DFT results

We ran GGA-PBEsol on lithium hexafluorobismuthate (#149) and found that its mean atomic volume is 13.3 Å3/atom. In the lab, LiBiF6 (R-3) shows a volume of 13.55 Å³/atom (diffraction). When Mn2GeS4 (I-42m) is calculated with PET-OMat-S (machine-learned potential) (remark: doubtful: it relaxed to a cell whose proportions differ from the given one's by over 8%), the mean atomic volume is 23.6 Å3/atom. In the lab, Mn2GeS4 (Pnma) shows a volume of 20.55 Å³/atom (diffraction). We ran r²SCAN on PdCoSi4 (#166) and found that its mean atomic volume is 14.0 Å3/atom. When BaSr2SnO (P4/mmm) is calculated with GGA-PBEsol, the mean atomic volume is 28.2 Å3/atom. We ran r²SCAN on rock-salt titanium monocarbide (+1% [111] uniaxial strain) and found that its mean atomic volume is 10.2 Å3/atom. As measured, unstrained TiC (Fm-3m) has a volume of 10.13 Å³/atom (diffraction). When CdZn3Te4 (P-4m2) is calculated with HSE12+SOC, the mean atomic volume is 30.4 Å3/atom. We ran TPSS on InIr2Sc (#225) and found that its mean atomic volume is 16.6 Å3/atom. We ran r²SCAN on SnIn5Sb3Te (#1) and found that its mean atomic volume is 35.8 Å3/atom. We ran HSE06+D3(BJ) on ZrSn2Se6 (#148) (ε_biax = -3.6% in the (0001) plane) and found that its mean atomic volume is 23.6 Å3/atom. When chalcopyrite copper gallium selenide (ε_biax = +1% in the (100) plane) is calculated with r²SCAN, the mean atomic volume is 22.0 Å3/atom. As measured, unstrained CuGaSe2 (I-42d) has a volume of 21.76 Å³/atom (293 K, diffraction). We ran rVV10 on Pt2TiS3Se3 (#8) and found that its mean atomic volume is 21.2 Å3/atom. When CaMg2Sb2O8 (P-3) is calculated with optPBE-vdW, the mean atomic volume is 16.7 Å3/atom.